Within r²SCAN, ordered Mg0.4Hg0.2Zn0.4S (I-4m2, #119) (under 1.5 GPa) is found to have a volume per atom of 21.5 Å^3/atom.

CrFeCoGaC (Pmmm, #47) was studied in HSE06 (remark: doubtful), where its volume per atom equals 11.8 Å^3/atom.

Sr2ZnTe2F2 (P-4m2, #115) ((100) plane strained biaxially by +2.4%) was studied in PBEsol, where its volume per atom equals 24.1 Å^3/atom.

Within rev-vdW-DF2, ordered W0.5Mo0.5S1.5Se0.5 (P3m1, #156) (under 2 GPa) is found to have a volume per atom of 17.9 Å^3/atom.

In the lab, unstrained Ca3AuN (Pm-3m) shows a volume of 22.42 Å³/atom (diffraction). cubic antiperovskite Ca3AuN (-1.2% axial strain in the [001] direction) was studied in r2SCAN+SOC, where its volume per atom equals 21.9 Å^3/atom.

MgHg3Se3Te (P3m1) was studied in HSE06, where its volume per atom equals 30.2 Å^3/atom.

Within HSE06, RbCaAs (P4/nmm) is found to have a volume per atom of 35.3 Å^3/atom.

ordered In0.25Al0.75Te0.25Se0.75 (Cm, #8) was studied in rev-vdW-DF2, where its volume per atom equals 28.3 Å^3/atom.

Within HSE06, In2SnSe5 (P1, #1) is found to have a volume per atom of 34.3 Å^3/atom.

KLi4CuO2Se (P4/mmm, #123) was studied in PBEsol, where its volume per atom equals 16.4 Å^3/atom.

When YOF (R-3m) is measured, the volume is 13.10 Å³/atom (diffraction). Within HSE06, tetragonal YOF is found to have a volume per atom of 13.3 Å^3/atom.

Within r²SCAN, In3Al3As2N3Sb (Cm, #8) is found to have a volume per atom of 19.2 Å^3/atom.